Formula, Space group, System, Functional, Remark, Result, measured
HfSSe, #6, -, PBE+D3(BJ), -, calculated widest gap near the Fermi level 0.299 eV; calculated gap between filled and empty levels 0.299 eV, -
InGaAsP, P3m1, "(11-20) surface, 4.1 Å film", PBE0@PBE, -, calculated band gap 3.27 eV, -
AlInScY₂N₅, #44, -, hybrid DFT (HSE06), doubtful: it includes the strain energy of another functional's geometry, energy of mixing from Sc3InAlN5 and Y3InAlN5 in the Imm2 structure 9.871 meV/atom, -
α-GeSe, Pnma, "sheet, 2 layers", RPBE, -, mean electron mass 0.16 m_e, -
HgTe, F-43m, -, DFT-PBEsol, -, volume 34.4 Å³/atom, volume 33.70 Å³/atom (diffraction)
zinc-blende indium monoarsenide (110) surface, #216, 8.8 Å thick film, DFT (LDA), -, ionization energy 5.01 eV, ionisation energy 5.42 eV ((110) face)
potassium lutetium sulfide, #12, "P-on-S substitution (P_S), (101̄0)-oriented, in-plane biaxial strain of -1.5%, 1 of 18 sites doped", DFT-PBEsol, -, net spin moment of the cell 0.925 μB; largest spin moment on one atom 0.329 μB, -
ordered Cd₀.₅Hg₀.₅Se, #156, "neutral Cd-on-Hg antisite defect (Cd_Hg), supercell of 36 atoms", r2SCAN+rVV10, -, calculated gap between filled and empty levels 0.091 eV, -
alpha-GeTe, R3m, -, PET-OMAD-S (machine-learned potential), -, volume 26.1 Å³/atom, GeTe (Fm-3m): volume 27.27 Å³/atom (diffraction)
ZnGeCl₆, #5, "isolated sheet, 2-layer", HSE06@PBE, -, ionization energy 8.69 eV, -
RbKH2In2B2P4O18, P1, -, PBEsol+D3(BJ), -, energy of mixing from KHInBP2O9 and RbHInBP2O9 in the P-1 structure 0.786 meV/atom, -
AlGaIn₂O₆, #146, -, DFT-PBEsol, -, mean electron mass 0.23 m_e, -
beta-indium(II) selenide, #194, "isolated sheet, 3-layer", PBE+D3(BJ), -, mean distance to the nearest neighbour 2.661 Å; height between the outermost atoms 22.13 Å; mean spacing of the layers 8.374 Å, -
ordered Bi₂S₁.₅Se₁.₅, #6, -, DFT (LDA), -, hole mass (harmonic mean over directions) 1.320 m_e, -
MoTiN (110) surface, #74, 7.4 Å thick film, SevenNet-l3i5 (machine-learned potential), -, surface energy 2.20 J/m2, -
ordered Ga₀.₁₂₅Al₀.₈₇₅, #65, "neutral Ga monovacancy (V_Ga), 32-atom cell, Ga-rich growth conditions", DFT-PBEsol, -, defect formation energy 0.61 eV, -
C14 Fe₂Nb, -, -, DFT (LDA), doubtful, net moment 0.13 μB/atom, -
HfGeO4, Cmmm, "(100) surface, 12.9 Å film", DFT-PBEsol, -, ionization energy 7.84 eV, -
ReSTe, #160, "isolated sheet, 3-layer", r2SCAN+rVV10+SOC, -, cleavage energy 0.45 J/m2, -
GaIn₃Se₃S, #156, "neutral Se-on-S antisite defect (Se_S), 32-atom simulation cell, with respect to the elemental phases", PET-OMat-S+D3(BJ) (machine-learned potential), -, defect formation energy 0.22 eV, -
ordered Hf₀.₅Ti₀.₅O₂, -, "(100) slab, thickness ≈ 8 Å, S substituted for the outermost O", DFT-PBE, -, electron affinity 4.43 eV, -
2H-AuAlO2, P63/mmc, -, MACE-MPA-0 (machine-learned potential), -, volume 11.5 Å³/atom, -
Al₄CuIr (100) surface, #97, 9.1 Å thick film, DFT-PBE, -, density of states within about 0.2 eV of the Fermi level 0.387 states/eV per atom, -
AgZr₂, -, "(001) slab, thickness ≈ 12 Å, Hf substituted for the outermost Zr", DFT (r2SCAN), -, density of states within about 0.2 eV of the Fermi level 1.446 states/eV per atom, -
tetragonal tungsten silicide (001) surface, #139, 7.8 Å thick film, SevenNet-0 (machine-learned potential), -, surface energy 1.24 J/m2, -
GaInSc₂Si₄O₁₄, #5, -, vdW-DF2, -, hole mass (harmonic mean over directions) 2.529 m_e, -
CoNi2Si6, Immm, "(001) surface, 11.3 Å film", DFT-PBEsol, -, mean distance to the nearest neighbour 2.294 Å; distance between the film's outermost nuclei 9.474 Å; shortest distance between two atoms 2.249 Å, -
defect chalcopyrite CdAl2Se4, I-4, "Au substituting for Cd, 1 in 5", DFT (r2SCAN), -, net spin moment of the cell 0.999 μB; largest spin moment on one atom 0.249 μB, -
AlGa₂As₃, #4, "Te-on-As substitution (Te_As) (next to 3 Al and 1 Ga), substitution level 1/12", mBJ, -, calculated widest gap near the Fermi level 1.535 eV; calculated gap between filled and empty levels 0.000 eV, -
ordered Sn₀.₅Si₀.₅O₂, #65, "neutral O monovacancy (V_O) (3-fold site), 24-atom simulation cell, with respect to the elemental phases", PBE+D3, doubtful: it includes the strain energy of another functional's geometry, defect formation energy 3.34 eV, -
KFeSe2, C2, "neutral Fe vacancy, 32-atom cell", DFT (r2SCAN), -, net spin moment of the cell 2 μB; largest spin moment on one atom 3.346 μB, -
beta-MnNi (110) surface, -, 4.1 Å thick film, revPBE, -, density of states within about 0.2 eV of the Fermi level 0.599 states/eV per atom; spin polarisation near the Fermi level -22.61 %; largest spin moment on one atom 3.853 μB, -